First-principles data

formula, space group, case, method, remark, result, measured
monoclinic InAlSb2, #8, fixed InGaSb2 cell, r²SCAN, doubtful, mean carrier speed at the Fermi energy 8.783 10⁵ m/s, -
hcp platinum, #194, -, revPBE, -, mean carrier speed at the Fermi energy 3.541 10⁵ m/s; ΔE vs. FCC 53.89 meV atom⁻¹, -
cubic LaBi3, #221, -, LDA, doubtful, mean carrier speed at the Fermi energy 7.732 10⁵ m/s, -
hexagonal CaAl2, #191, input structure in space group P-3m1, PBE, doubtful, mean carrier speed at the Fermi energy 7.689 10⁵ m/s, -
TiWN2, P-3m1, at 15 GPa, PBEsol, doubtful, mean carrier speed at the Fermi energy 4.180 10⁵ m/s, -
TaZrN2, P-6m2, on the lattice of HfZrN2, PBEsol, doubtful, mean carrier speed at the Fermi energy 4.477 10⁵ m/s, -
CrB-type calcium monosilicide, #63, -, PBEsol, doubtful, mean carrier speed at the Fermi energy 3.426 10⁵ m/s, -
ScNbMnCo, P4mm, -, LDA, -, mean carrier speed at the Fermi energy 2.874 10⁵ m/s, -
TiSe2, P-3m1, on the lattice of HfSe2, LDA, -, mean carrier speed at the Fermi energy 2.553 10⁵ m/s, -
orthorhombic MnFeNi, #44, "under biaxial strain of +2.4% in the (001) plane, other dimensions fixed", PBEsol, doubtful, mean carrier speed at the Fermi energy 2.108 10⁵ m/s; E(ε) − E(0) 24.00 meV atom⁻¹; average in-plane stress (σxx + σyy)/2 (tensile > 0) 14.92 GPa, -
TiMoN2, P-3m1, on the lattice of ZrMoN2, PBEsol, -, mean carrier speed at the Fermi energy 3.407 10⁵ m/s, -
CaGa, Cmcm, -, LDA, doubtful, mean carrier speed at the Fermi energy 4.944 10⁵ m/s, -
zinc blende manganese mononitride, #216, under biaxial strain of +1% in the (110) plane, PBE, -, mean carrier speed at the Fermi energy 1.351 10⁵ m/s; average in-plane stress (σxx + σyy)/2 (tensile > 0) 1.312 GPa, -
ZrTiN2, P-6m2, started as P-6m2, SCAN, doubtful, mean carrier speed at the Fermi energy 4.178 10⁵ m/s, -
rhombohedral BaZrO2, #160, uniaxially strained by -3% along [0001], rev-vdW-DF2, -, mean carrier speed at the Fermi energy 2.021 10⁵ m/s; E(ε) − E(0) 5.518 meV atom⁻¹; uniaxial stress (tension positive) -2.707 GPa, -
cubic Cu3Zn, #221, -, PBEsol, -, mean carrier speed at the Fermi energy 10.29 10⁵ m/s, -
body-centered cubic gold, -, -, PW91, -, mean carrier speed at the Fermi energy 13.68 10⁵ m/s; elastic modulus C11 129.3 GPa; elastic modulus C12 139.1 GPa; elastic modulus C44 52.76 GPa, -
L12 SnNi3, -, -, PBE, -, mean carrier speed at the Fermi energy 1.625 10⁵ m/s, -
Ti, P6/mmm, at 8 GPa, PBE, -, mean carrier speed at the Fermi energy 2.397 10⁵ m/s, -
hexagonal manganese(II) telluride, #194, under biaxial strain of +0.5% in the (11-20) plane, PBE+rVV10L, -, mean carrier speed at the Fermi energy 3.436 10⁵ m/s; highest spin magnetic moment among all atomic sites 3.725 Bohr magnetons, "MnTe (P63/mmc): ordered moment = 4.62 μB (for Mn, at 2 K, by neutron diffraction, on a single crystal)"
hexagonal close-packed magnesium metal, -, -, PBEsol, doubtful, mean carrier speed at the Fermi energy 9.237 10⁵ m/s, -
orthorhombic TaCuIrCo, #47, -, vdW-DF, -, mean carrier speed at the Fermi energy 4.444 10⁵ m/s, -
rhombohedral PdAu, #166, uniaxially strained by +1.2% along [1-100], rev-vdW-DF2, -, mean carrier speed at the Fermi energy 4.913 10⁵ m/s; E(ε) − E(0) 0.823 meV atom⁻¹; uniaxial stress (tension positive) 1.311 GPa, -
WC-type vanadium mononitride, -, -, LDA (VWN), -, mean carrier speed at the Fermi energy 2.425 10⁵ m/s, -
hexagonal NiCd, #187, -, LDA, doubtful, mean carrier speed at the Fermi energy 4.280 10⁵ m/s, -
CsCl-type lithium auride, -, -, WC, doubtful, mean carrier speed at the Fermi energy 8.716 10⁵ m/s, -
tetragonal Ga2AsBi, #115, -, rSCAN, doubtful, mean carrier speed at the Fermi energy 9.757 10⁵ m/s, -
trigonal Ga2NSb, #156, -, PBEsol, doubtful, mean carrier speed at the Fermi energy 4.747 10⁵ m/s, -
tetragonal TiTaRu2, #123, under biaxial strain of +0.5% in the (001) plane, PBEsol, -, mean carrier speed at the Fermi energy 3.116 10⁵ m/s; E(ε) − E(0) 0.621 meV atom⁻¹; average in-plane stress (σxx + σyy)/2 (tensile > 0) 0.979 GPa, -
simple cubic arsenic, -, -, SCAN, -, mean carrier speed at the Fermi energy 17.30 10⁵ m/s, -
hexagonal LaHg2, #191, -, PBEsol, doubtful, mean carrier speed at the Fermi energy 5.650 10⁵ m/s, -
cubic LuIn3, #221, -, r²SCAN+SOC, doubtful, mean carrier speed at the Fermi energy 7.313 10⁵ m/s, -